## O₃SrV (P2₁/m)
DFT-r2SCAN results
V/N: 15.1 Å³/atom
expt.: O3SrV (Pm-3m): volume 11.32 Å³/atom (diffraction)

## CdZnSSe (Pmn21)
DFT-HSE06 results
V/N: 24.3 Å³/atom

## Nb6Zn2MgIn3 (I4mm)
DFT-r2SCAN results
V/N: 18.1 Å³/atom

## Ag₂HgS₄Si (Pmn2₁)
DFT-PBEsol results
V/N: 21.7 Å³/atom

## BiGa₄PSb₂ (P-42m)
PBEsol+D3(BJ) results
V/N: 26.2 Å³/atom

## ordered ZrTe₀.₅Se₀.₅ (Pmc2₁)
optB86b-vdW results
V/N: 22.5 Å³/atom

## Ag₂Cu₇ (Immm)
EAM (force field) results
V/N: 13.1 Å³/atom

## Al₂CaSi₂Y (C2/m)
SevenNet-0 (machine-learned potential) results
V/N: 21.3 Å³/atom

## AlBa₃O (Pm-3m)
DFT (LDA) results
V/N: 30.2 Å³/atom

## FeHfLiO₆Ti (R3)
DFT-r2SCAN results
V/N: 10.7 Å³/atom

## Au₂InMg₃ (Pmc2₁)
PET-MAD-S 1.6 (machine-learned potential) results
V/N: 19.5 Å³/atom

## Nb₂Ta₉ (C2/m)
r2SCAN+SOC results
V/N: 18.1 Å³/atom